* Ag$_{2}$TlBiCl$_{6}$ [R3, No. 146], (0001) plane strained biaxially by +1%: r2SCAN cell volume per atom 28.5 Å3/atom
* In$_{3}$GaB$_{2}$As$_{6}$ [P3m1, No. 156]: r2SCAN cell volume per atom 22.5 Å3/atom
* rocksalt GaP [Fm$\bar{3}$m, No. 225]: PET-OMat-S (machine-learned potential) cell volume per atom 17.2 Å3/atom [measured: GaP (F-43m): volume 20.24 Å³/atom (diffraction)]
* Pb2CdSnTe4 [R-3m]: LDA cell volume per atom 30.5 Å3/atom
* Li$_{2}$AlO$_{2}$F [P$\bar{3}$m1, No. 164]: PET-OMAD-S (machine-learned potential) cell volume per atom 8.0 Å3/atom
* cubic Nb$_{3}$Sn, uniaxially strained by +0.8% along [001]: r2SCAN cell volume per atom 18.7 Å3/atom [measured: unstrained Nb3Sn (Pm-3n): volume 18.42 Å³/atom (diffraction)]
* PtCu$_{3}$ [Pm$\bar{3}$m, No. 221]: PBEsol+SOC cell volume per atom 12.3 Å3/atom
* MgTiAuCu [F$\bar{4}$3m, No. 216]: PBEsol cell volume per atom 15.5 Å3/atom
* L21 TaNi$_{2}$Al: PBEsol cell volume per atom 13.0 Å3/atom
* PtCoSi [F-43m]: HSEsol cell volume per atom 13.2 Å3/atom
* ScMn$_{5}$ [F$\bar{4}$3m, No. 216]: LDA (remark: not the ground state; doubtful) cell volume per atom 11.6 Å3/atom
* RbCsAg$_{4}$P$_{2}$ [I$\bar{4}$m2, No. 119]: r2SCAN cell volume per atom 32.2 Å3/atom
* GaAl4N5 [I-4]: HSE06 cell volume per atom 10.6 Å3/atom
* Y$_{2}$Pt$_{3}$PdGa$_{2}$ [P3m1, No. 156]: AM05 cell volume per atom 18.2 Å3/atom
* B20 NiSi [P2$_{1}$3, No. 198]: HSEsol cell volume per atom 10.9 Å3/atom [measured: NiSi (Pnma): volume 12.15 Å³/atom (diffraction)]
* La$_{2}$AuZn$_{3}$ [Pmm2, No. 25]: MACE-MPA-0 (machine-learned potential) cell volume per atom 23.5 Å3/atom
* PdAg$_{5}$ [Cmmm, No. 65], (100) plane strained biaxially by +0.8%: HSE06 cell volume per atom 17.3 Å3/atom
* MoCo$_{2}$ [Fd$\bar{3}$m, No. 227]: HSE06 cell volume per atom 12.5 Å3/atom
* RbLiCu$_{2}$Br$_{4}$ [I222, No. 23]: vdW-DF-C09 cell volume per atom 27.0 Å3/atom
* Ca$_{3}$SiO [Imma, No. 74], (001) plane strained biaxially by -2%: r2SCAN cell volume per atom 20.1 Å3/atom [measured: unstrained Ca3SiO (Pnma): volume 20.98 Å³/atom (diffraction)]
* AuCu$_{3}$Zn$_{4}$ [P4/mmm, No. 123]: r2SCAN cell volume per atom 13.3 Å3/atom
* SrPd$_{5}$ [P6/mmm, No. 191]: SevenNet-l3i5 (machine-learned potential) cell volume per atom 19.2 Å3/atom [measured: volume 18.66 Å³/atom (diffraction)]
* AlN [P4$_{2}$/mnm, No. 136]: LDA cell volume per atom 10.7 Å3/atom [measured: AlN (P63mc): volume 10.43 Å³/atom (diffraction)]
* CdPb3SSeTe2 [Cm]: PBEsol cell volume per atom 30.2 Å3/atom
* Cs$_{2}$RbTlPd$_{2}$S$_{4}$ [Cm, No. 8]: PET-OMAD-S+D3(BJ) (machine-learned potential) cell volume per atom 25.0 Å3/atom
* TaMoAs$_{2}$ [Imm2, No. 44]: PET-OMAD-S (machine-learned potential) cell volume per atom 16.4 Å3/atom
* Ag$_{2}$HgSnSe$_{2}$Te$_{2}$ [Fmm2, No. 42]: PBEsol cell volume per atom 30.0 Å3/atom
* Mg$_{3}$Pt$_{6}$CoNi$_{2}$ [C2/m, No. 12]: r²SCAN+rVV10 cell volume per atom 14.0 Å3/atom
* MoAl [P4/mmm, No. 123]: r2SCAN cell volume per atom 15.2 Å3/atom
* Y$_{2}$Zr$_{2}$Ir$_{4}$AlGa [C222, No. 21]: MACE-MPA-0 (machine-learned potential) cell volume per atom 19.9 Å3/atom
* Ti3Ge5As [C2]: PET-MAD-S 1.6 (machine-learned potential) cell volume per atom 15.9 Å3/atom
* CClF3 [Cmc21]: r²SCAN+D3(BJ) cell volume per atom 16.0 Å3/atom